Computed values

LDA predicts that CoNi2Si6 (space group Immm) (-0.8% biaxial strain in the (001) plane) has a V/N of 12.4 Å3/atom. PBE+U gives Ca2LuVO6 (space group P21/c) a maximum atom-resolved spin moment of 0.000 μ_B. r2SCAN predicts that L12 FePd3 (+2.4% biaxial strain in (110), no Poisson relaxation) has a density of electronic states g(E) within roughly 0.2 eV on either side of the Fermi level of 0.619 states/eV per atom, a mean Fermi velocity ⟨vF⟩ of 3.835 10⁵ m/s, an electron spin polarization in an energy window around EF of -48.66 % and a maximum atom-resolved spin moment of 3.518 μ_B. Experimentally, unstrained FePd3 (Cu3Au type, Pm-3m) has an ordered moment of 3.1 μB (for Fe, atomically ordered, neutron diffraction). BLYP gives SrAgSH (space group P4/nmm, #129) a CBM effective mass of 0.27 m_0. optB88-vdW predicts that In4SeS3 (space group P-6m2, #187) (remark: doubtful: it includes the strain energy of another functional's geometry) has a formation energy from the elements of -0.58 eV atom⁻¹. revTPSS gives fcc lanthanum metal (space group Fm-3m, #225) a computed band gap Eg of 0.00 eV. When it is measured, the band gap is 0 eV (a metal, no gap). LDA predicts that Ge3Sn (space group P-4m2) has a density of electronic states g(E) within roughly 0.2 eV on either side of the Fermi level of 0.035 states/eV per atom. PBE gives Au4In7Bi (space group Amm2) (+1.6% biaxial strain in the (100) plane) (remark: doubtful) a strain energy per atom of 3.255 meV per atom. r2SCAN predicts that RbNbO3 (space group P4mm) has a computed direct gap Eg,dir of 3.131 eV. HSE06@PBE gives GeSi5C6 (space group Cm) (on the lattice of PbSi5C6) a computed band gap Eg of 2.29 eV. PBE gives Ni4GeSi3 (space group R3, #146) (biaxial ε∥ = -0.5%, (0001) plane) a density of electronic states g(E) within roughly 0.2 eV on either side of the Fermi level of 0.338 states/eV per atom. GFN1-xTB (tight binding) predicts that WMo3S5Se3 (space group Cm, #8) (+2.4% biaxial strain in (100), no Poisson relaxation) has a CBM effective mass of 0.81 m_0. SevenNet-0+D3(BJ) (machine-learned potential) gives Sb4SeTe5 (space group P1, #1) a V/N of 30.5 Å3/atom. PET-OMAD-S+D3(BJ) (machine-learned potential) gives 1T-hafnium(IV) sulfide a shear modulus (VRH average) of 33.06 GPa, a VRH Young's modulus of 81.13 GPa, an elastic stiffness coefficient c11 of 143.0 GPa, an elastic stiffness coefficient c12 of 27.77 GPa, an elastic stiffness coefficient c13 of 21.59 GPa and an elastic stiffness coefficient c33 of 58.53 GPa. PBEsol predicts that ZnGaAlO4 (space group Imma, #74) (biaxial ε∥ = -0.5%, (001) plane) has a CBM effective mass of 0.29 m_0. BLYP predicts that CuZn5O6 (space group Cm, #8) (remark: doubtful) has a V/N of 12.8 Å3/atom. PBE predicts that Sr2ZrRuO6 (space group C2/m, #12) (uniaxial strain ε = -1.5% along [100]) has a V/N of 13.3 Å3/atom. PBE predicts that Tm3La2Co3Ga2 (space group I213) has an a of 9.443 Å. PBEsol predicts that VHf2TaO8 (space group Cmm2, #35) has a formation energy from the elements of -3.12 eV atom⁻¹. PBEsol gives Al5P3As2 (space group I-4m2, #119) a V/N of 21.4 Å3/atom. MACE-MPA-0 (machine-learned potential) gives MnFe2PtGe2 (space group P3m1, #156) a shear modulus (VRH average) of 24.41 GPa, a VRH Young's modulus of 65.13 GPa, an elastic stiffness coefficient c11 of 160.7 GPa, an elastic stiffness coefficient c12 of 89.11 GPa, an elastic stiffness coefficient c13 of 18.78 GPa and an elastic stiffness coefficient c33 of 80.81 GPa. PBEsol gives NiCuSe2S2 (space group P2/m) (+1% uniaxial strain along [001]) a density of electronic states g(E) within roughly 0.2 eV on either side of the Fermi level of 0.543 states/eV per atom, a strain energy per atom of 0.317 meV per atom and an axial stress under uniaxial loading (tensile positive) of 0.667 GPa. PBEsol predicts that Sr2TiMnO6 (space group P4/mmm, #123) (uniaxial strain ε = +1% along [100]) (remark: not the ground state) has a computed band gap Eg of 0.00 eV. GLLB-SC gives TlBiI4 (space group Cmmm, #65) an orientationally averaged effective hole mass (harmonic average) of 0.447 m_0.